Computed values

| Formula | Symmetry | Case | Theory | Remark | Result | experimental value |
|---|---|---|---|---|---|---|
| SnWO5 | Pm | - | DFT-PBE | - | cell volume per atom 14.0 Å3/atom | - |
| MgIn2HfO6 | P-3m1 | - | DFT-r2SCAN | - | average electron effective mass 0.33 mₑ | - |
| ZnTe5 (zinc telluride) | Pmna | - | optB88-vdW | doubtful | electronic density of states near the Fermi level (within about 0.4 eV) 0.526 states/eV per atom | - |
| tetragonal BaTiO3 | P4mm | -0.5% uniaxial strain along [001] | DFT-PBEsol | - | a-axis length 3.972 angstrom; c lattice constant 4.049 angstrom; ρ_calc 6.061 g/cc; mean nearest-neighbour (NN) spacing 2.091 angstrom; shortest Ba nearest-neighbour distance 2.787 angstrom; first-shell Ba bond distance (max.) 2.886 angstrom | unstrained BaTiO3 (P4mm): density = 6.01 g/cm³ (ceramic, sintered, made by direct writing, near full density); unstrained BaTiO3 (tetragonal, P4mm): a = 3.995, c = 4.034 Å (298 K) |
| M'-YTaO4 | P2/c | +1% uniaxial strain along [001] | DFT-PBEsol | - | first-shell Y bond distance (max.) 2.484 angstrom; avg. transverse strain εT -0.308 % | - |
| Re3B (rhenium boride) | Cmcm | under uniaxial strain of +2% in the [100] direction | DFT-PBE | - | a-axis length 2.961 angstrom; cell parameter along the b axis 9.349 angstrom; c lattice constant 7.293 angstrom; ρ_calc 18.74 g/cc; mean nearest-neighbour (NN) spacing 2.245 angstrom; shortest B nearest-neighbour distance 2.230 angstrom | Re3B (Cmcm): a = 2.89, b = 9.313, c = 7.258 Å (diffraction, on the paper's own axes); unstrained Re3B (orthorhombic, Cmcm): density = 19.36 g/cm³ (theoretical density from lattice) |
| Y3GaN4 (yttrium gallium nitride) | P3m1 | at 16 GPa | DFT-PBE | - | volume change -12.72 % | - |
| ZnCdGa4O8 (zinc cadmium gallium oxide) | F-43m | - | DFT-PBEsol | - | average electron effective mass 0.21 mₑ | - |
| W-Ag compound WAg | Cmmm | - | DFT-PBEsol | - | a-axis length 3.026 angstrom; cell parameter along the b axis 4.383 angstrom; c lattice constant 4.851 angstrom; ρ_calc 15.05 g/cc; mean nearest-neighbour (NN) spacing 2.663 angstrom; shortest W nearest-neighbour distance 2.663 angstrom | - |
| molybdenum(IV) telluride | - | nanosheet | DFT-PBE | - | a-axis length 3.488 angstrom; cell parameter along the b axis 6.361 angstrom; mean nearest-neighbour (NN) spacing 2.756 angstrom; z_max − z_min of the atomic positions 4.162 angstrom; shortest Te nearest-neighbour distance 2.716 angstrom; first-shell Te bond distance (max.) 2.846 angstrom | - |
| NbW3Se8 (niobium tungsten selenide) | P-6m2 | - | r2SCAN+rVV10 | without LO-TO splitting | maximum zone-center phonon frequency (no LO-TO splitting) 323 cm⁻¹ | - |
| HfGeSi2O8 | I-4m2 | - | PBE0@PBE | - | calculated band gap 3.62 eV | - |